Calculated properties

Q: What does PBE give for Li3Ca3SbP2 (P-62m)?
A: The calculated least direct gap is 0.89 eV.

Task: estimate the r2SCAN+rVV10 result for Rb9K28Cl37 (No. 115).
Answer: energy of formation -2.2 eV per atom

Q: What does r2SCAN give for RbTaF6 (rubidium hexafluorotantalate(V)) (No. 132)?
A: The energy of formation is -3.5 eV per atom.

Task: estimate the r2SCAN result for NaIr2P2 (No. 152).
Answer: calculated band gap 0.0 eV

Q: What does r2SCAN give for Eu2Au2Cd (No. 71)?
A: The density is 10.40 g/cm³, the energy above competing phases is 29 meV/atom, the cohesive energy is 3.18 eV/atom and the states at Fermi level is 0.57 per eV per atom.

Task: estimate the PBE result for orthorhombic calcium hafnium oxide.
Answer: energy of formation -3.3 eV per atom
When it is measured, the formation enthalpy is -433 kcal/mol (298 K).

Q: What does PBE give for W12P7 (No. 174)?
A: The volume is 15 Å³ per atom.

Task: estimate the PBE result for CoCrAsO6 (P42nm).
Answer: net moment 0.2 μB per atom

Task: estimate the r2SCAN result for V2OsN (No. 187).
Answer: volume 11 Å³ per atom

Q: What does PBE give for Mg4Ti4B6O5 (No. 164)?
A: The volume is 9 Å³ per atom.

Task: estimate the r2SCAN result for LiLa4RhO8 (No. 65).
Answer: energy of formation -3.0 eV per atom

Q: What does PBE give for Re2Si (No. 139)?
A: The volume is 14 Å³ per atom.

Q: What does r2SCAN+rVV10 give for Rb2TeI6 (rubidium hexaiodotellurate(IV)) (No. 87)?
A: The calculated band gap is 1.6 eV.
When Rb2TeI6 (P4/mnc) is measured, the optical gap is 1.46 eV (300 K, diffuse reflectance).

Q: What does QSGW give for LiBS2O8 (No. 81)?
A: The least direct gap by QSGW is 12.34 eV.

Task: estimate the r2SCAN result for Li2UO4 (lithium monouranate) (No. 55).
Answer: density 6.43 g/cm³, energy above competing phases 20 meV/atom and cohesive energy 5.75 eV/atom

Q: What does r2SCAN give for TlRuF6 (No. 148)?
A: The largest atomic moment is 1.62 μB, the magnetisation is 0.00 T and the lead of parallel spins over the best other order is -3 meV per magnetic atom.